At the DFT-PBEsol level, PbCo₂ZrO₆ (P4/mmm) (on the lattice of BaCo2ZrO6) (remark: doubtful) shows an electronic density of states near the Fermi level (within about 0.2 eV) of 0.511 states/eV per atom, a spin polarization P close to the Fermi level of -19.71 % and a highest spin moment of any atom of 0.116 Bohr magnetons.

According to DFT-PBEsol, Ag₂HgI₄ (silver mercury iodide) (I4̄) (-1.2% biaxial strain in the (001) plane) (remark: doubtful) has a static εr of 9.0.

At the DFT (LDA) level, Ba₂ZrSnO₆ (P4/mmm) (remark: doubtful: it includes the strain energy of another functional's geometry) shows a formation energy per atom of -3.12 eV/atom.

At the DFT-r2SCAN level, rhombohedral aluminium fluoride shows a cell volume per atom of 10.7 Å³ per atom. In the lab, it shows a volume of 10.92 Å³/atom (diffraction).

According to PBE0@PBE, α-cristobalite silicon dioxide (P4₃2₁2) has a calculated minimum direct band gap of 8.028 eV. In the lab, SiO2 (P42/mnm) shows an optical gap of 8.75 eV (single crystal, 290 K, optical absorption threshold).

At the DFT-PBEsol level, β-Sn3N4 (P63/m) (remark: doubtful: it includes the strain energy of another functional's geometry) shows a formation energy per atom of 0.22 eV/atom.

At the DFT-r2SCAN level, antiferrodistortive STO shows a formation energy per atom of -3.46 eV/atom. Measurements on SrTiO3 (Pm-3m) find a formation enthalpy of -1672.4 kJ/mol (298 K).

According to PET-MAD-S 1.6 (machine-learned potential), WS2 (Fd-3m) has a G_VRH of 35.65 GPa, a modulus of elasticity (Hill average) of 94.43 GPa, an elastic stiffness c11 of 130.2 GPa, an elastic stiffness c12 of 69.32 GPa, an elastic stiffness c44 of 39.63 GPa and an isotropic Poisson ratio (VRH) of 0.324. As measured, WS2 (P63/mmc) has a Young's modulus of 302.4 GPa (monolayer).

According to DFT (LDA), simple cubic tin has an electronic density of states near the Fermi level (within about 0.4 eV) of 0.526 states/eV per atom and a highest zone-center phonon frequency of the computed cell of 111.7 cm⁻¹.

According to DFT (LDA), a free-standing 2D crystal of GeSc₂S₂Te₂ (-1% biaxial strain in its plane) (remark: doubtful) has a WF of 5.67 eV.

At the GW (G0W0@LDA) level, Sc₂AlN₃ (P3̄m1) shows a calculated minimum direct band gap of 3.080 eV.

At the SevenNet-l3i5 (machine-learned potential) level, In₈N₇P (Cm) shows a G_VRH of 40.17 GPa and a modulus of elasticity (Hill average) of 107.7 GPa.

According to PBE+U, GdGaAl4 (P6322) has a magnetic moment per atom of 0.00 μB per atom.

At the DFT-PBEsol level, CoNiSi (P63/mmc) shows a total DOS at the Fermi energy of 0.646 states/eV per atom, a spin polarization P close to the Fermi level of -14.47 % and a highest spin moment of any atom of 0.203 Bohr magnetons.

At the rVV10 level, AlB₂N₂P (Cm) shows a calculated VBM–CBM gap of 1.44 eV.

At the DFT-r2SCAN level, YScGa6N8 (C2/m) (remark: doubtful: the gap is so narrow that the bands may be inverted) shows a hole conductivity effective mass (directional harmonic mean) of 0.333 m_e.

At the AM05 level, ordered Zr₀.₄Ti₀.₆N (R3̄m) (+1% biaxial strain in the (0001) plane) shows an electronic density of states near the Fermi level (within about 0.2 eV) of 0.387 states/eV per atom, an energy difference ΔE with respect to the unstrained lattice of 3.094 meV atom⁻¹ and a mean in-plane stress σ∥ (positive = tensile) of 4.672 GPa.

According to RPBE, HfSiO4 (P2) (+4.5% shear strain between [001] and [010]) has a calculated minimum direct band gap of 4.939 eV.

At the DFT (LDA) level, chalcopyrite cadmium silicon arsenide shows a cell volume per atom of 23.2 Å³ per atom.

At the DFT-PBEsol level, LaBiAl₂O₆ (R32) shows an a-axis lattice constant of 5.356 Å, a lattice constant c of 13.00 Å, a crystal density of 7.681 g/cm^3 and an average nearest-neighbour interatomic distance of 2.007 Å.

At the PET-OMat-S (machine-learned potential) level, ordered Hf₀.₂₅Zr₀.₇₅O₂ (P4̄m2) (+1.5% biaxial strain in the (001) plane) shows an energy difference ΔE with respect to the unstrained lattice of 8.479 meV atom⁻¹ and a mean in-plane stress σ∥ (positive = tensile) of 7.675 GPa.

At the MACE-MPA-0 (machine-learned potential) level, CuCr₄AlTe₈ (F4̄3m) (+2.4% uniaxial strain along [110], other dimensions held) shows an energy difference ΔE with respect to the unstrained lattice of 3.784 meV atom⁻¹ and a σ (uniaxial, tension positive) of 1.930 GPa.

According to DFT-PBE, C (Fd-3m) (-1.5% biaxial strain in the (001) plane) (remark: without LO-TO splitting) has a maximum zone-center phonon frequency (no LO-TO splitting) of 1329 cm⁻¹. When unstrained C (diamond, Fd-3m) is measured, the highest zone-centre phonon is 1332.3 cm⁻¹ (Raman).

At the DFT (LDA) level, a free-standing 2D crystal of GeSe (germanium monoselenide) (+0.8% biaxial strain in its plane) shows a hole conductivity effective mass (directional harmonic mean) of 0.125 m_e, an energy difference ΔE with respect to the unstrained lattice of 1.048 meV atom⁻¹ and an average in-plane stress (tensile positive) of 0.591 N/m.

According to DFT-PBEsol, CdZn₇S₆Te₂ (P3m1) (+1% biaxial strain in the (11-20) plane) has a lattice strain perpendicular to the (112̄0) planes of -0.838 %.

According to DFT-r2SCAN, TaW₂ (Fmmm) (+0.75% biaxial strain in the (001) plane) has an electronic density of states near the Fermi level (within about 0.2 eV) of 0.443 states/eV per atom, a mean Fermi velocity ⟨vF⟩ of 7.526 10⁵ m/s, an energy difference ΔE with respect to the unstrained lattice of 2.394 meV atom⁻¹ and a mean in-plane stress σ∥ (positive = tensile) of 2.990 GPa.

According to DFT-r2SCAN, CoWP (Pnma) has a cell volume per atom of 12.0 Å³ per atom.

According to PBE0@PBE, InAlGa2O6 (R3) (+2% uniaxial strain along [1-100]) has a calculated VBM–CBM gap of 4.55 eV.

According to DFT-PBE, inverse spinel cadmium orthostannate (Imma) has a calculated VBM–CBM gap of 0.26 eV.

According to WC, Zr3Mo3Bi2 (R32) (remark: doubtful: it includes the strain energy of another functional's geometry) has a formation energy per atom of 0.02 eV/atom.

According to DFT-PBEsol, MgHgZnS₃ (P3m1) has a cell volume per atom of 22.3 Å³ per atom.

At the MACE-MPA-0 (machine-learned potential) level, BiRuO₃ (R3c) (+0.5% biaxial strain in the (0001) plane) shows a cell volume per atom of 12.8 Å³ per atom.